Fe8Co7Ni [P4/mmm], -0.5% biaxial strain in the (001) plane by DFT-PBE => cell volume per atom 11.5 A^3/atom
cubic strontium hafnium oxide by PET-OMAD-S (machine-learned potential) => cell volume per atom 13.7 A^3/atom
InGa₃Al₂N₆ [#8] by DFT-PBEsol => cell volume per atom 11.7 A^3/atom
Y₃Ge₆N₁₁ [#100], +0.5% biaxial strain in the (001) plane by DFT-PBEsol => cell volume per atom 13.5 A^3/atom
Cu2O [Pn-3m], +3% uniaxial strain along [111] by PBE+D3 => cell volume per atom 12.9 A^3/atom [lab value: unstrained Cu2O (Pn-3m): volume 12.97 Å³/atom (diffraction)]
pentlandite nonacobalt octasulfide, +0.75% biaxial strain in the (110) plane by DFT-PBEsol => cell volume per atom 13.3 A^3/atom [lab value: unstrained Co9S8 (Fm-3m): volume 14.39 Å³/atom (diffraction)]
Pb₂Sn₄SSe₅ [#8], -0.5% uniaxial strain along [001] by DFT (r2SCAN) => cell volume per atom 28.0 A^3/atom
GaAl₄As₅ [#160] by GFN1-xTB (tight binding) => cell volume per atom 22.1 A^3/atom
TiTaCN [#160], at 2 GPa by DFT (LDA) => cell volume per atom 10.0 A^3/atom
NiCu₈Sb₃ [#119] by DFT-PBEsol => cell volume per atom 14.0 A^3/atom
AgCuAuSn [#216] by DFT (LDA) => cell volume per atom 16.6 A^3/atom
nickel disilicide [#140] by PET-OMat-S (machine-learned potential) => cell volume per atom 12.5 A^3/atom [lab value: NiSi2 (Fm-3m): volume 13.17 Å³/atom (diffraction)]
GaIn₂ [#139] by PBE+D3 => cell volume per atom 24.0 A^3/atom
SnGeTe₂ [#8] by DFT (LDA) => cell volume per atom 27.9 A^3/atom
SnGe₃ [#115], +1% biaxial strain in the (100) plane by DFT (LDA) => cell volume per atom 24.9 A^3/atom
Fe₂Co₃Ni₃ [#99] by DFT-PBEsol => cell volume per atom 10.6 A^3/atom